Calculations on AgAl₂ClO₃ in Cm with HSE12 yield a theoretical direct band gap of 3.817 eV.
With HSE06, we obtain for K2InH5 in P4/mmm a theoretical direct band gap of 2.470 eV.
With TASK, we obtain for GaInN2 in Pmn21 (on the lattice of ScInN2) a theoretical direct band gap of 0.699 eV. Experimentally, In0.5Ga0.5N (alloy, wurtzite, P63mc) has a band gap of 1.75 eV (film, 295 K, optical absorption).
Calculations on Cs2AgAuTe2 in P-6m2 (+1% uniaxial strain along [0001]) with HSE06 yield a theoretical direct band gap of 0.283 eV, a strain energy E_s of 0.357 meV/atom and a longitudinal stress in uniaxial tension (+) or compression (−) of 0.306 GPa.
With RS-DDH, we obtain for KRbTe in F-43m a theoretical direct band gap of 3.740 eV.
With HISS, we obtain for orthorhombic lanthanum gallium oxide in Pnma ((001) plane strained biaxially by +1.5%, remaining dimensions unchanged) a theoretical direct band gap of 6.219 eV. When unstrained LaGaO3 (orthorhombic perovskite, Pnma) is measured, the band gap is 4.4 eV.
Calculations on BGaNP in P3m1 ((0001) in-plane biaxial strain of -1.2%) with PBE0@PBE yield a theoretical direct band gap of 2.062 eV.
Calculations on O₆Ra₂SZn in Fm3̄m with HISS (remark: doubtful) yield a theoretical direct band gap of 2.320 eV.
With HSE06, we obtain for As₂Mg in I4₁22 (under an applied pressure of 1 GPa) a theoretical direct band gap of 1.528 eV.
Calculations on AlLuO₈Ta₂ in Cmmm with HSE06 yield a theoretical direct band gap of 4.133 eV.
With HSE06, we obtain for Al₂As₃In₆P₅ in Cm a theoretical direct band gap of 1.426 eV and a reciprocal of the direction-averaged inverse hole effective mass of 0.203 m0.
With BEEF-vdW, we obtain for Au₂Br₄CsRb₅ in C2/m ((001) plane strained biaxially by -1.5%, remaining dimensions unchanged) a theoretical direct band gap of 3.320 eV.
With HSE06+D3(BJ), we obtain for W3MoS4O4 in Pm (-3% uniaxial strain along [100], other dimensions held) a theoretical direct band gap of 1.911 eV.
Calculations on KClF in I4/mmm with HSE06 yield a theoretical direct band gap of 4.754 eV.
With PBEsol, we obtain for AsB₂P in P4̄m2 ([100], [001] shear strain component = +1.5%) a theoretical direct band gap of 1.210 eV.
With HSE06, we obtain for GaAlAsSb in R3m a theoretical direct band gap of 0.424 eV.
Calculations on Cs₂PdSe₂ in Immm with GW (G₀W₀@r2SCAN) yield a theoretical direct band gap of 2.532 eV.
With HSE06, we obtain for Ba₄Ge₃O₁₀ in I4/mmm (uniaxial strain ∥ [110]: -1.5%) a theoretical direct band gap of 2.311 eV, a strain energy E_s of 2.470 meV/atom and a longitudinal stress in uniaxial tension (+) or compression (−) of -4.098 GPa.
With PBEsol+D3(BJ), we obtain for selenious anhydride (SeO₂) in Aea2 a theoretical direct band gap of 1.811 eV.
Calculations on Al₂LuO₆Y in R3̄ with HSE06 yield a theoretical direct band gap of 6.283 eV.
With AK13, we obtain for scandium(III) phosphate (ScPO₄) in Cmmm (at the lattice parameters of ScSbO₄) a theoretical direct band gap of 1.174 eV.
Calculations on Al5P2As3 in I-4m2 (+2% biaxial strain in the (110) plane, other dimensions held) with HSE06 yield a theoretical direct band gap of 2.250 eV.
With rSCAN, we obtain for AlInN₄Sc₂ in C2/m a theoretical direct band gap of 2.192 eV.
With HSE06, we obtain for LiHF2 in R-3m a theoretical direct band gap of 10.72 eV.